{"compound": "CuF12Rb6", "space_group": "R-3", "method": "DFT (r2SCAN)", "net moment [μB/atom]": 0.05}
{"compound": "As2CdK4", "space_group": "R-3m", "method": "r²SCAN+rVV10 and r²SCAN", "hole polaron mass [m_e]": 6.1}
{"compound": "LaVO3", "space_group": "P21/c", "method": "r²SCAN+U shifted to the HSE06 gap", "onset of direct absorption at 1 per μm [eV]": 2.84, "computed onset above band gap [eV]": 0.08, "onset of direct absorption at 10 per μm [eV]": 2.96, "direct absorption at 589 nm [per μm]": 0.00, "efficiency of an ideal solar cell 0.5 μm thick by direct absorption [%]": 5.5}
{"compound": "CaMn5O7", "space_group": "P21/m", "method": "r²SCAN+U", "shear modulus [GPa]": 55.0, "Young's modulus [GPa]": 144, "Poisson ratio": 0.31, "density [g/cm³]": 4.86, "hydrostatic bulk modulus [GPa]": 126, "universal anisotropy index": 0.26}
{"compound": "Ba6IrAu2", "space_group": "Pnnm", "method": "DFT (r2SCAN)", "quadrupole coupling size (Au) [MHz]": 73.9, "highest NQR line (Au) [MHz]": 36.9}
{"compound": "anti-Ruddlesden-Popper OSb2Sr4", "method": "HSE06+SOC", "undoped Seebeck coefficient (600 K) [μV/K]": -341}
{"compound": "AgAuSr4", "space_group": "P4/mmm", "method": "DFT (r2SCAN)", "spin polarisation at Fermi level [%]": 4}
{"compound": "orthorhombic indium vanadate", "system": "r2SCAN-optimized structure", "method": "G₀W₀@r²SCAN, plus r²SCAN's shift by spin-orbit coupling", "computed least direct gap [eV]": 5.18}
{"compound": "cubic cesium silver bismuth chloride", "system": "after r2SCAN+rVV10 structural relaxation", "expt.": "band gap 2.77 eV (cubic double perovskite, powder, optical absorption)", "method": "G₀W₀@r²SCAN", "computed band gap [eV]": 3.67}
{"compound": "PdTe8V4", "space_group": "R-3m", "method": "r²SCAN+SOC", "orbital moments (spins along a, Pd) [μB]": 0.048}
{"compound": "InSr8Zn2", "space_group": "C2/m", "method": "DFT (r2SCAN)", "field gradient Vzz (Zn) [×10²¹ V/m²]": 2.36, "field gradient's asymmetry (Zn)": 0.03, "quadrupole coupling size (Zn) [MHz]": 6.95, "highest NQR line (Zn) [MHz]": 2.08, "field gradient Vzz (In) [×10²¹ V/m²]": -1.72, "field gradient's asymmetry (In)": 0.34}
{"compound": "GaAlF6", "space_group": "R-3", "system": "V on Ga's site", "method": "r²SCAN with HSE06 band edges", "zero phonon line (electron capture at charge +1) [eV]": 4.89, "relaxation energy (electron capture at charge +1) [eV]": 1.48, "mean phonon energy (electron capture at charge +1) [meV]": 83, "lower bound on the Huang Rhys factor (electron capture at charge +1)": 17.9, "classical barrier to nonradiative capture (electron capture at charge +1) [eV]": 1.96, "emission peak if radiative (electron capture at charge +1) [eV]": 3.41}